First-principles data

* HgBeCrF4 in P4/n, #85: r²SCAN+U magnetic moment 0.00 μ_B/atom
* Mg2MnCuSi2 in P4/nmm, #129: r2SCAN magnetic moment 0.00 μ_B/atom
* KAgZnF6 in R-3m: r2SCAN density 4.03 g/cc, energy relative to competing phases 79 meV atom⁻¹, atomisation energy per atom 3.23 eV per atom
* Na23Tb3Mn10O36 in P1, #1: r²SCAN+U (remark: 4f levels left out) calculated band gap 2.00 eV
* CaICl (calcium chloride iodide) in R-3m, #166: r²SCAN+rVV10 atomic volume 32.5 Å^3/atom
* BaSrZrSnO6 in F-43m, #216: G₀W₀@r²SCAN offset of the lowest direct bandgap above the fundamental bandgap in one-shot GW before excitonic corrections 0.00 eV
* Cu4TiO4 in Immm, #71: HSE06 magnetic moment 0.00 μ_B/atom
* beta-magnesium silver antimonide in P4/nmm, #129: r2SCAN atomic volume 22.2 Å^3/atom; vs experiment: MgAgSb (I-4c2): volume = 22.27 Å³/atom (diffraction)